Computed values

MACE-MPA-0+D3(BJ) (machine-learned potential) run on monoclinic Hf₂ZrS₆ (hafnium zirconium sulfide) (space group C2/m) finished: shear modulus (Hill average) = 25.27 GPa, Young's modulus (Hill average) = 64.27 GPa
SevenNet-0 (machine-learned potential) run on monoclinic Fe₂TeSO₈F₂ (space group C2) (remark: not the ground state) finished: shear modulus (Hill average) = 29.06 GPa, Young's modulus (Hill average) = 71.65 GPa, highest zone-centre vibration of the computed cell = 1013 cm⁻¹, energy of mixing from FeTeO4F and FeSO4F in the C2/c structure = 16.75 meV/atom, Poisson's ratio (Hill average) = 0.233, longitudinal speed of sound in a polycrystal = 4.668 km/s
Stillinger-Weber (force field) run on zinc-blende CdTe (space group F4̄3m) finished: shear modulus (Hill average) = 19.92 GPa, Young's modulus (Hill average) = 51.71 GPa, elastic constant C11 = 63.37 GPa, elastic constant C12 = 32.25 GPa, elastic constant C44 = 23.50 GPa, Poisson's ratio (Hill average) = 0.298; vs experiment: shear modulus = 14.2 GPa, Young's modulus = 38.4 GPa, C11 = 53.3 GPa (zinc blende), C12 = 37.4 GPa (single crystal, 300 K), C44 = 20.95 GPa (zincblende, 77 K), Poisson's ratio = 0.4
PET-MAD-S 1.6+D3(BJ) (machine-learned potential) run on orthorhombic NbVO₅ (niobium vanadium oxide) (space group Pmn2₁) finished: shear modulus (Hill average) = 40.31 GPa, Young's modulus (Hill average) = 108.4 GPa, Poisson's ratio (Hill average) = 0.345, longitudinal speed of sound in a polycrystal = 6.464 km/s, transverse speed of sound in a polycrystal = 3.146 km/s, elastic Debye temperature = 447.1 K
SevenNet-l3i5 (machine-learned potential) run on hexagonal WO₃ (space group P6/mmm) finished: shear modulus (Hill average) = 101.3 GPa, Young's modulus (Hill average) = 251.8 GPa, elastic constant C11 = 338.2 GPa, elastic constant C12 = 87.53 GPa, elastic constant C13 = 23.09 GPa, elastic constant C33 = 537.6 GPa
PET-MAD-S 1.6 (machine-learned potential) run on orthorhombic intermetallic Mg₃Cu₅ (space group Amm2) finished: shear modulus (Hill average) = 37.05 GPa, Young's modulus (Hill average) = 96.68 GPa
PET-OMAD-S (machine-learned potential) run on orthorhombic In₃PAs₂ (space group Imm2) finished: shear modulus (Hill average) = 27.09 GPa, Young's modulus (Hill average) = 70.03 GPa, Poisson's ratio (Hill average) = 0.292, Vickers hardness (empirical estimate) = 4.091 GPa, longitudinal speed of sound in a polycrystal = 4.162 km/s, transverse speed of sound in a polycrystal = 2.254 km/s
MACE-MPA-0 (machine-learned potential) run on orthorhombic Ta₂NbSi₆ (tantalum niobium silicide) (space group C222) finished: shear modulus (Hill average) = 154.3 GPa, Young's modulus (Hill average) = 383.1 GPa, Poisson's ratio (Hill average) = 0.241, longitudinal speed of sound in a polycrystal = 7.557 km/s, transverse speed of sound in a polycrystal = 4.415 km/s, elastic Debye temperature = 597.5 K
SevenNet-l3i5 (machine-learned potential) run on monoclinic Cd₃SSeTe (space group Cm) finished: shear modulus (Hill average) = 13.68 GPa, Young's modulus (Hill average) = 37.16 GPa, Poisson's ratio (Hill average) = 0.358, longitudinal speed of sound in a polycrystal = 3.443 km/s, transverse speed of sound in a polycrystal = 1.619 km/s, elastic Debye temperature = 173.6 K
GGA-PBEsol run on orthorhombic In₃P₂As (space group Imm2) finished: shear modulus (Hill average) = 30.34 GPa, Young's modulus (Hill average) = 78.42 GPa, Poisson's ratio (Hill average) = 0.292, Vickers hardness (empirical estimate) = 4.581 GPa, longitudinal speed of sound in a polycrystal = 4.517 km/s
MACE-MPA-0 (machine-learned potential) run on monoclinic Fe₆CoNiB₈ (iron cobalt nickel boride) (space group C2) finished: shear modulus (Hill average) = 152.4 GPa, Young's modulus (Hill average) = 379.9 GPa, highest zone-centre vibration of the computed cell = 745.5 cm⁻¹, energy of mixing from Fe3NiB4 and Fe3CoB4 in the Imm2 structure = 3.414 meV/atom, Poisson's ratio (Hill average) = 0.246, longitudinal speed of sound in a polycrystal = 7.937 km/s
PET-OMat-S (machine-learned potential) run on tetragonal intermetallic Ta₂RuCo (space group P4/mmm) (remark: not the ground state) finished: shear modulus (Hill average) = 43.65 GPa, Young's modulus (Hill average) = 123.0 GPa, elastic constant C11 = 273.6 GPa, elastic constant C12 = 183.6 GPa, elastic constant C13 = 215.4 GPa, elastic constant C33 = 243.9 GPa